When tetragonal Mo1 Pt2 (space group No. 139) is calculated with GGA-PBEsol, the mean atomic volume is 15 Å3/atom. Experimentally, Mo1 Pt2 (Immm) has a volume of 14.77 Å³/atom (diffraction).

When trigonal Al1 Au4 Ga1 Mg2 (space group No. 164) (1/1 superlattice) is calculated with optB88-vdW (remark: doubtful: it includes the strain energy of another functional's geometry), the formation energy from the elements is -0.5 eV atom⁻¹.

When trigonal Na2 S2 Sr1 (space group No. 164) is calculated with GGA-PBEsol, the formation energy from the elements is -1.5 eV atom⁻¹.

When AgCuAuI2Br2 (space group C2) (1 + 1 superlattice) is calculated with vdW-DF3-opt2, the density of states within about 0.4 eV of the Fermi energy is 0.820 states/eV per atom.

When SrAgBiS3 (space group P21/m) is calculated with r²SCAN (remark: doubtful), the average electron effective mass is 0.37 m0.

When tetragonal Ag2 Cd2 Cs1 Rb1 Se4 (space group No. 115) (1/1 superlattice) is calculated with r²SCAN, the formation energy from the elements is -0.8 eV atom⁻¹.

When Ba2ScBiN6 (space group P4/mmm) (1 + 1 superlattice) is calculated with HSE, the density of states within about 0.4 eV of the Fermi energy is 0.788 states/eV per atom.

We ran r²SCAN on HfZrC2 (space group P63/mmc) and found that its mean atomic volume is 13 Å3/atom.

We ran HSE on orthorhombic Ir1 Ni3 (space group No. 44) and found that its calculated bandgap energy is 0.0 eV.

We ran OFR2 on Co2Cu (space group I4/mmm) and found that its density of states within about 0.4 eV of the Fermi energy is 0.845 states/eV per atom, its electron spin polarization in an energy window around EF is -61.84 % and its largest local magnetic moment (spin contribution) is 1.612 μB.

When Ni3Pd3Cd2 (space group P-3m1) (2 + 2 superlattice) is calculated with HSE03 (remark: doubtful: the run may have ended in a false, metastable or unconverged electronic or spin state), the net magnetic moment μ is 0.3 μB/atom.

When trigonal Cr3 Fe3 N2 (space group No. 150) (1/1 superlattice) is calculated with HSE, the largest local magnetic moment (spin contribution) is 2.952 μB.

When orthorhombic Ge3 Mo1 Si1 W1 (space group No. 38) (1/1 superlattice) is calculated with HSE, the bulk elastic modulus is 204 GPa.

We ran mTASK on tetragonal Na1 Po1 Se2 (space group No. 141) and found that its density of states within about 0.4 eV of the Fermi energy is 0.186 states/eV per atom.

When NbCrB3 (space group C2/m) (2 + 2 superlattice) is calculated with SevenNet-l3i5 (machine-learned potential), the formation energy from the elements is -0.5 eV atom⁻¹.

We ran r²SCAN on orthorhombic Co1 Ga1 Pd1 Sr1 (space group No. 25) (1/1 superlattice) and found that its net magnetic moment μ is 0.3 μB/atom.